MgSnO$_2$ [Imma] by rev-vdW-DF2 -> volume 17.6 Å³/atom
TiSnO4 [Pmn21] by DFT-PBEsol -> volume 11.3 Å³/atom
half-Heusler MgAuSn, at 4.5 GPa by DFT-PBE -> volume 21.7 Å³/atom [observed: MgAuSn (F-43m) at ambient pressure: volume = 21.95 Å³/atom (diffraction)]
InBiS$_2$ [P$\bar{6}$m2] by PET-MAD-S 1.6 (machine-learned potential) -> volume 28.8 Å³/atom
CuZnO2 [P-4m2], at 4 GPa by SevenNet-0 (machine-learned potential) -> volume 11.8 Å³/atom
cuprite (dicopper oxide), +4.5% biaxial strain in the (001) plane by DFT (r2SCAN) -> volume 13.0 Å³/atom [observed: unstrained Cu2O (Pn-3m): volume = 12.96 Å³/atom (diffraction)]
ScTiAl$_2$O$_6$ [R3] by DFT-PBEsol -> volume 9.6 Å³/atom
Mg3ZnO4 [Cmmm], +1.2% biaxial strain in the (001) plane by MACE-MPA-0 (machine-learned potential) -> volume 9.9 Å³/atom
Li$_3$SrGaTe$_4$ [P$\bar{4}$3m] by DFT (LDA) -> volume 29.6 Å³/atom
ordered Hf$_{0.25}$Ti$_{0.75}$ [Imm2], -2.4% uniaxial strain along [100] by vdW-DF2 -> volume 19.3 Å³/atom
rock salt gallium monoarsenide [Fm$\bar{3}$m] by DFT-PBE -> volume 19.6 Å³/atom [observed: GaAs (F-43m): volume = 22.59 Å³/atom (diffraction)]
rutile vanadium(IV) oxide by WC -> volume 9.7 Å³/atom [observed: volume = 9.77 Å³/atom (diffraction)]
Sc$_2$GeSiO$_7$ [Cm] by DFT-PBEsol -> volume 11.9 Å³/atom
wurtzite aluminum monophosphide [P6$_3$mc] by DFT (LDA) -> volume 20.2 Å³/atom
B1 lead sulphide, +2.4% uniaxial strain along [001] by PBE+SOC -> volume 27.3 Å³/atom [observed: unstrained PbS (Fm-3m): volume = 25.86 Å³/atom (120 K, diffraction)]
NbWAs2P2 [Cm, monoclinic], uniaxial strain ε = -3% along [001] by DFT-PBEsol -> volume 16.1 Å³/atom